{"compound": "N2S3O2", "space_group": "C2/c", "system": "under an applied pressure of 6 GPa", "method": "r2SCAN+D3(BJ)", "remark": "without LO-TO splitting", "maximum zone-center phonon frequency (no LO-TO splitting) [cm-1]": 1206}
{"compound": "Y4InZn", "space_group": "P4/mmm", "system": "in the unit cell of Y4AuZn", "method": "PBEsol", "remark": "without LO-TO splitting", "maximum zone-center phonon frequency (no LO-TO splitting) [cm-1]": 160}
{"compound": "Ge7S2Se2Te3", "space_group": "C2/m", "method": "PET-OMAD-S (machine-learned potential)", "remark": "without LO-TO splitting", "maximum zone-center phonon frequency (no LO-TO splitting) [cm-1]": 190}
{"compound": "RbLiZnS2", "space_group": "C2/c", "system": "+4.5% biaxial strain in the (100) plane, other dimensions held", "method": "r2SCAN", "remark": "without LO-TO splitting", "maximum zone-center phonon frequency (no LO-TO splitting) [cm-1]": 315}
{"compound": "Ta2WMo", "space_group": "F-43m", "method": "r2SCAN", "remark": "without LO-TO splitting", "maximum zone-center phonon frequency (no LO-TO splitting) [cm-1]": 219}
{"compound": "In3AlSb2As2", "space_group": "R3m", "system": "-2.4% biaxial strain parallel to (0001)", "method": "MACE-MPA-0 (machine-learned potential)", "remark": "without LO-TO splitting", "maximum zone-center phonon frequency (no LO-TO splitting) [cm-1]": 318}
{"compound": "MoPt3", "space_group": "P4/mmm", "method": "PBEsol", "remark": "without LO-TO splitting", "maximum zone-center phonon frequency (no LO-TO splitting) [cm-1]": 241}
{"compound": "Mg7ZnO8", "space_group": "Cmmm", "method": "PBEsol", "remark": "without LO-TO splitting", "maximum zone-center phonon frequency (no LO-TO splitting) [cm-1]": 572}
{"compound": "MgO", "space_group": "P3m1", "method": "PBEsol", "remark": "without LO-TO splitting", "maximum zone-center phonon frequency (no LO-TO splitting) [cm-1]": 660, "observed": "MgO (rocksalt, Fm-3m): highest zone-centre phonon 396 cm⁻¹ (single crystal, 300 K, infrared spectroscopic ellipsometry)"}
{"compound": "Sr4B2O6BrCl", "space_group": "P3m1", "system": "in the unit cell of Ba4B2O6BrCl", "method": "PBEsol", "remark": "without LO-TO splitting", "maximum zone-center phonon frequency (no LO-TO splitting) [cm-1]": 1178}
{"compound": "CdBiS2I", "space_group": "C2/m", "system": "in the unit cell of MgBiS2I", "method": "HSE06", "remark": "without LO-TO splitting", "maximum zone-center phonon frequency (no LO-TO splitting) [cm-1]": 309}
{"compound": "Cd2ZnSeTe2", "space_group": "I-4m2", "system": "+3.6% shear strain between [001] and [100]", "method": "PET-OMat-S+D3(BJ) (machine-learned potential)", "remark": "without LO-TO splitting", "maximum zone-center phonon frequency (no LO-TO splitting) [cm-1]": 188}